crystal; space group; system; theory; result; experiment
Y3Cu4Sn4; Immm; -; r²SCAN; volume 20.6 Å³ per atom; -
LiClO4; Cc; -; r²SCAN+rVV10; formation energy -0.69 eV per atom; LiClO4 (Pnma): formation enthalpy = -382.2 kJ/mol, or -0.6602 eV/atom (298 K)
LaCuTiO4; Cmme; -; r²SCAN; formation energy -2.90 eV per atom; -
V4MnB2P; I4/mcm; -; r²SCAN; "largest atomic moment 1.88 μB; magnetisation 0.00 T; size of the spin polarisation at Fermi level 0.0 %; lead of parallel spins over the best other order -46.4 meV per magnetic atom"; -
Na14Bi5; I-4; -; r²SCAN; "density 4.08 g/cm³; energy above competing phases 22 meV/atom; cohesive energy 1.88 eV/atom; states at Fermi level 0.50 per eV per atom"; -
Ca2Fe2O5; Ima2; element: F; r²SCAN+U; mean binding energy of the F that fills it 2.55 eV; -
PbI2; P63mc; -; PBE; "density 5.16 g/cm³; energy above competing phases -674 meV/atom; cohesive energy 2.53 eV/atom"; "PbI2 (2H, P-3m1): density = 6.16 g/cm³; PbI2 (P-3m1): cohesive energy = 139.7 kcal/mol, or 2.019 eV per atom"
K2Be5C3N8; Pmm2; -; r²SCAN+rVV10; calculated least direct gap 2.30 eV; -
Li5CuO3; Cmme; -; HSE06; calculated band gap 3.30 eV; -
K3Mn2F7; I4/mmm; -; r²SCAN+U; "density 3.17 g/cm³; energy above competing phases 0 meV/atom"; -
BaMg4Ge2; P42/mnm; -; r²SCAN; formation energy -0.38 eV per atom; -
YCu2; Imma; -; r²SCAN; "shear modulus 19 GPa; Young's modulus 53 GPa"; -
KPdAlCl6; P21/m; -; r²SCAN; volume 32.7 Å³ per atom; -
Li2V(PO4)F2; C2; -; r²SCAN; volume 9.8 Å³ per atom; -
Co3Ge2; C2/m; -; r²SCAN; volume 12.7 Å³ per atom; -
Ca2BeN2; I4/mmm; -; r²SCAN+rVV10; formation energy -1.19 eV per atom; -
RbAgTe; Pmma; -; r²SCAN; "density 4.71 g/cm³; energy above competing phases 2 meV/atom; cohesive energy 2.68 eV/atom"; -
Li3FeO4; I-42m; -; r²SCAN+U; "density 2.81 g/cm³; energy above competing phases 135 meV/atom"; -
Nb2VPt; Ama2; -; PBE; net magnetic moment 0.11 μB per atom; -
K2Li4Te3; P4/nmm; -; r²SCAN; electronic permittivity by r2SCAN 4.23; -
RbAlSb2; P42/ncm; -; r²SCAN+rVV10; "density 4.13 g/cm³; energy above competing phases 15 meV/atom; cohesive energy 2.95 eV/atom"; -
Tl3BiTe3; R3m; -; HSE06; calculated least direct gap 0.86 eV; -
GdCo4B4; P42/n; -; r²SCAN; "largest atomic moment 6.99 μB; magnetisation 0.00 T; size of the spin polarisation at Fermi level 0.0 %; lead of parallel spins over the best other order -5 meV per magnetic atom"; -
Fe3Pt; P4/mbm; transition: Curie; PBE linear response, mean field; mean-field Curie temperature by linear response 892 K; -
PtSiS; P213; -; r²SCAN; net magnetic moment 0.00 μB per atom; -
PbSnO3; Pnma; -; r²SCAN; calculated band gap 2.44 eV; PbSnO3 (Fd-3m): band gap = 2.8 eV (powder, UV-vis diffuse reflectance)
Li4GeO3(O2); C2/m; -; r²SCAN; calculated band gap 2.88 eV; -
KRu(PO4)2; C2/m; -; r²SCAN; "largest atomic moment 1.46 μB; magnetisation 0.00 T; lead of parallel spins over the best other order -63.7 meV per magnetic atom"; -
Cr3O4; I41/amd; -; r²SCAN; "largest atomic moment 2.96 μB; magnetisation 0.00 T"; -
ThNi2Si; Cmcm; -; r²SCAN; calculated band gap 0.00 eV; -
CaYCo10; P6/mmm; -; r²SCAN; net magnetic moment 1.39 μB per atom; -
LiMgAlF6; P312; -; r²SCAN; volume 9.6 Å³ per atom; -